Benchmark for heazlewoodite-type Ni3Se2

Lattice constant a: calculated: PBEsol 5.942 Å; r²SCAN 5.978 Å; PBE 6.044 Å | expt.: 6.03 Å (α, heazlewoodite type, X-ray diffraction); 6.029 Å (α, heazlewoodite type, X-ray diffraction); 6.028 Å (single crystal, single-crystal X-ray diffraction)
Lattice constant c: calculated: PBEsol 7.126 Å; PBE 7.266 Å; r²SCAN 7.203 Å | expt.: 7.249 Å (single crystal, single-crystal X-ray diffraction); 7.249 Å (α, heazlewoodite type, X-ray diffraction); 7.286 Å (diffraction); 7.26 Å (α, heazlewoodite type, X-ray diffraction)
Formation energy: calculated: PET-OMat-S (machine-learned potential) -0.255 eV/atom; LDA -0.322 eV/atom; r²SCAN+rVV10 -0.295 eV/atom; the RPA on formation and cohesion (on r²SCAN's orbitals) -0.28 eV/atom; N12 -0.328 eV/atom; MACE-MPA-0 (machine-learned potential) -0.254 eV/atom; WC -0.157 eV/atom; r²SCAN -0.289 eV/atom; PBEsol -0.305 eV/atom; PBE -0.263 eV/atom | expt.: -179.5 kJ/mol, or -0.3721 eV/atom (formation enthalpy, 298.15 K, direct reaction calorimetry)
Density: calculated: PBEsol 7.633 g/cm³; r²SCAN 7.463 g/cm³; r²SCAN+rVV10 7.57 g/cm³; PBE 7.24 g/cm³ | expt.: 7.287 g/cm³ (rhombohedral, X-ray density); 7.2 g/cm³ (rhombohedral, pycnometer)
Volume: calculated: PET-OMat-S (machine-learned potential) 15.2 Å³/atom; PBE 15.27 Å³/atom; N12 14.52 Å³/atom; PBEsol 14.52 Å³/atom; LDA 14.09 Å³/atom; WC 14.87 Å³/atom; PET-OMAD-S (machine-learned potential) 14.49 Å³/atom; PET-MAD-S 1.6 (machine-learned potential) 14.89 Å³/atom; r²SCAN+rVV10 14.66 Å³/atom; MACE-MPA-0 (machine-learned potential) 15.21 Å³/atom; CHGNet 0.3.0 (machine-learned potential) 15.21 Å³/atom; r²SCAN 14.86 Å³/atom | expt.: 15.21 Å³/atom (diffraction); 15.22 Å³/atom (diffraction)